First-principles data

With DFT-PBEsol, we obtain for ScInGa2O6 (space group Cm, monoclinic) an enthalpy of formation of -2.31 eV per atom.

With PET-MAD-S 1.6 (machine-learned potential), we obtain for ordered TiPtGe0.5Si0.5 (space group R3m, rhombohedral) an enthalpy of formation of -1.01 eV per atom.

With MACE-MPA-0 (machine-learned potential), we obtain for ordered In0.5Al0.5N (space group R3m, rhombohedral) an enthalpy of formation of -0.60 eV per atom.

Calculations on AgCu2Sn (space group P2_1/m, monoclinic) with DFT (LDA) yield an enthalpy of formation of 0.03 eV per atom.

Calculations on ordered Hf0.6Zr0.4N (space group Immm, orthorhombic) with DFT-r2SCAN yield an enthalpy of formation of -1.99 eV per atom.

With MACE-MPA-0 (machine-learned potential), we obtain for a two-dimensional crystal of GeSb2Te4 (space group R3m, rhombohedral) (1 layer) (remark: doubtful: it includes the strain energy of another functional's geometry) an enthalpy of formation of -0.13 eV per atom.

Calculations on hexagonal ZnTe (space group P6_3mc, hexagonal) with DFT-PBE (remark: doubtful: it includes the strain energy of another functional's geometry) yield an enthalpy of formation of -0.44 eV per atom. As measured, ZnTe (F-43m) has a formation enthalpy of -28.5 kcal/mol, or -0.618 eV/atom (298 K).

Calculations on Bi2O2Se (space group I4/mmm) with DFT-PBE (remark: doubtful: it includes the strain energy of another functional's geometry) yield an enthalpy of formation of -0.90 eV per atom. Measurements on Bi2O2Se (I4/mmm) find a formation enthalpy of -437.7 kJ/mol (298 K, temperature dependence of measured decomposition pressure).

Calculations on SnGeSi (space group P3m1) with optB86b-vdW (remark: doubtful: it includes the strain energy of another functional's geometry) yield an enthalpy of formation of 0.12 eV per atom.

Calculations on SrSnPb2 (space group P4/mmm, tetragonal) with MACE-MPA-0 (machine-learned potential) yield an enthalpy of formation of -0.36 eV per atom.

With DFT (LDA), we obtain for a sheet of Sb2SeTe2 (space group Cm) (1 layer) (remark: doubtful: it includes the strain energy of another functional's geometry) an enthalpy of formation of -0.10 eV per atom.

Calculations on HfZrCO (space group R3m, rhombohedral) with DFT-r2SCAN (remark: doubtful: it includes the strain energy of another functional's geometry) yield an enthalpy of formation of -1.96 eV per atom.

Calculations on PtAgCuZn (space group Pmm2, orthorhombic) with DFT-PBEsol yield an enthalpy of formation of -0.12 eV per atom.

Calculations on GePb3C3Sn (space group Cm, monoclinic) with DFT-PBEsol yield an enthalpy of formation of 1.11 eV per atom.

Calculations on NaLi2Sb (space group P6_3mc, hexagonal) with DFT-PBEsol yield an enthalpy of formation of -0.54 eV per atom.

Calculations on Sn3Ge8Si3 (space group Cm, monoclinic) with DFT-r2SCAN (remark: doubtful: it includes the strain energy of another functional's geometry) yield an enthalpy of formation of 0.09 eV per atom.

With MACE-MPA-0 (machine-learned potential), we obtain for CaCoNiAs2 (space group I-4m2, tetragonal) an enthalpy of formation of -0.62 eV per atom.

With optB88-vdW, we obtain for NbSnS4 (space group P2/m, monoclinic) an enthalpy of formation of -0.80 eV per atom.

With SevenNet-l3i5 (machine-learned potential), we obtain for BaCa2Ta3O9 (space group P-3m1, trigonal) an enthalpy of formation of -2.80 eV per atom.

Calculations on IrPtSi2 (space group Pmn2_1, orthorhombic) with DFT-PBE (remark: doubtful: it includes the strain energy of another functional's geometry) yield an enthalpy of formation of -0.70 eV per atom.

Calculations on ordered Cd0.25Zn0.75S0.75Se0.25 (space group R3m, rhombohedral) with DFT-r2SCAN yield an enthalpy of formation of -0.88 eV per atom.

With DFT-PBE, we obtain for Fe2Co3Ni3 (space group Pmmm, orthorhombic) an enthalpy of formation of -0.05 eV per atom.

Calculations on In2Te2S (space group Cm, monoclinic) with DFT (LDA) (remark: doubtful: it includes the strain energy of another functional's geometry) yield an enthalpy of formation of -0.34 eV per atom.

Calculations on ordered Sr0.5Ca0.5Zn2P2 (space group C2/m, monoclinic) with DFT-r2SCAN yield an enthalpy of formation of -0.83 eV per atom.